Computed values

trigonal GaAl5N6 [P31m, #157] | DFT (r2SCAN) | a-axis length 5.401 Å | cell length c 5.019 Å | D_calc 3.781 g/cm^3 | average nearest-neighbor distance 1.892 Å
Al3AsSb2 [I-4m2], +3% uniaxial strain along [001] | PBEsol+D3(BJ) | strain energy 4.325 meV per atom | tension-positive uniaxial stress 1.830 GPa
tetragonal Nb2Pb [I4/mmm, #139] | DFT (r2SCAN) | electronic density of states near the Fermi level (within about 0.2 eV) 0.403 states/eV per atom | mean carrier speed at the Fermi energy 4.661 10⁵ m/s
tetragonal V8Rh [I4/mmm, #139], uniaxial strain ε = -1.2% along [001] | hybrid DFT (HSE06) | electronic density of states near the Fermi level (within about 0.2 eV) 0.868 states/eV per atom | strain energy 1.795 meV per atom | tension-positive uniaxial stress -2.688 GPa
rhombohedral WNb3C3 [R3m, #160] | DFT (r2SCAN) | room-temperature resistivity 42 μΩ·cm
cubic ScRhNiZn [F-43m, #216] | DFT-PBEsol | K0 156 GPa
CsGaPH [P3m1] | DFT (LDA) | static dielectric constant κ 11
MgVO3 [Cmcm] | PBEsol+U | magnetic moment per atom 0.2 μ_B/atom
low-temperature orthorhombic NaCN [Pmmn, #59] | DD-PBE0 | calculated band-gap energy 9.7 eV
chalcopyrite MgSiP2 [I-42d, #122] | WC | V/N 21 Å³ per atom [measured: volume 20.65 Å³/atom (diffraction)]
α-PbO, uniaxial strain ε = -1.5% along [001] | r2SCAN+rVV10 | calculated band-gap energy 1.5 eV [measured: unstrained PbO (tetragonal alpha-PbO, P4/nmm): band gap 1.9 eV (optical measurement)]
Sr2SbBr [R-3m] | mBEEF | V/N 38 Å³ per atom
B2 CoGa [Pm-3m, #221], applied [001]–[110] shear of +2.25% | MS2 | electronic density of states near the Fermi level (within about 0.2 eV) 0.570 states/eV per atom | mean carrier speed at the Fermi energy 2.372 10⁵ m/s | strain energy 2.670 meV per atom | shear stress component 3.177 GPa
tetragonal Co2HfGa [P4/mmm, #123] | HSE12 (remark: doubtful: the cell and its end members may not have kept one structure) | energy relative to the composition-weighted average of CoGa and CoHf in their Pm-3m forms 270.6 meV per atom
RbSrCaO6I [R3], at 2.5 GPa | DFT (r2SCAN) | V/N 16 Å³ per atom
tetragonal ZrVRu2 [P4/mmm, #123] | AM05 | calculated band-gap energy 0.0 eV
MgFeGa [I4mm] | hybrid DFT (HSE06) (remark: not the ground state) | electronic density of states near the Fermi level (within about 0.2 eV) 0.238 states/eV per atom | spin polarisation near the Fermi level -44.22 % | maximum local spin moment 2.780 Bohr magnetons
tetragonal Ba4PbO5 [I4, #79], (001) plane strained biaxially by +3% | evGW0@r2SCAN | calculated band-gap energy 3.6 eV
NaMg3ZnPAs2 [Pmm2] | DFT-PBEsol | calculated band-gap energy 0.6 eV
monoclinic YNbO4 [P2/c, #13] | PET-OMAD-S (machine-learned potential) | V/N 12 Å³ per atom [measured: YNbO4 (C2/c): volume 12.36 Å³/atom (diffraction)]
chalcopyrite-type CuPN2, (110) plane strained biaxially by -2.4% | DFT (r2SCAN) | V/N 9 Å³ per atom
rhombohedral BiAlO3 [R-3, #148] | DFT-PBEsol | K0 43 GPa
tetragonal BaNiSn3 [I4mm, #107], (001) plane strained biaxially by +2% | hybrid DFT (HSE06) | V/N 26 Å³ per atom
L12 TiPd3 [Pm-3m], +1.5% biaxial strain in the (111) plane | DFT (r2SCAN) | V/N 15 Å³ per atom [measured: unstrained TiPd3 (Pm-3m): volume 13.94 Å³/atom (diffraction)]